Simulation summary

r²SCAN+rVV10 run on BiF₅ (space group P4/nbm) finished: calculated band gap = 0.0 eV
PBE run on AuIrF8 (space group P21) finished: volume = 20 Å³/atom
HSE06 run on Ca6Sb3As (space group R-3c) finished: calculated least direct gap = 0.52 eV
HSE06 run on ordered K₀.₅Na₀.₅BaF₃ (space group Fm-3m) finished: calculated band gap = 7.5 eV
r²SCAN+rVV10 run on KRu4P4 (space group Cmmm) finished: energy of formation = -0.5 eV/atom
r²SCAN+U run on NaCaNi2F7 (space group Imma) finished: energy of formation = -3.0 eV/atom
r2SCAN run on TlHf₂TaO₈ (space group P1) finished: net moment = 0.0 μB/atom
HSE06 run on CsLuZn₃Se₅ (space group R3m) finished: calculated least direct gap = 2.51 eV
HSE06 run on ordered BiI₀.₅Br₀.₅ (space group C2/m) finished: calculated band gap = 0.9 eV; vs observed: BiI0.5Br0.5 (alloy, C2/m): band gap 0.1 eV (77 K, laser ARPES on cleaved)
r2SCAN run on YRh₃Ga₂ (space group P-3m1) finished: energy of formation = -0.8 eV/atom
r²SCAN+rVV10 run on KTaSe₃ (space group Pna2₁) finished: volume = 27 Å³/atom
r2SCAN run on Ti4H5 (space group I41/amd) finished: energy of formation = -0.5 eV/atom